DFT results

1. β2-Na2UF6: r2SCAN+U cell volume per atom 12.7 Å3/atom; vs expt.: Na2UF6 (P3): volume = 13.01 Å³/atom (diffraction)
2. La3Mg4Ge4 [Immm]: DFT-r2SCAN magnetic moment 0.06 μ_B/atom
3. Mg3 Pd2 Pt1 Y3 [P-62m]: DFT-r2SCAN electric field gradient Vzz at Pd 5.54 ×10²¹ V/m², EFG asymmetry (Pd) 0.00, Pd NQCC (absolute value) 88.4 MHz, highest Pd NQR frequency 26.5 MHz
4. TiNiRhGe [I-4m2]: DFT-r2SCAN site-resolved magnetic moment (Ti) 0.16 Bohr magnetons, site-resolved magnetic moment (Ni) 0.56 Bohr magnetons, site-resolved magnetic moment (Rh) 0.23 Bohr magnetons, site-resolved magnetic moment (Ge) 0.05 Bohr magnetons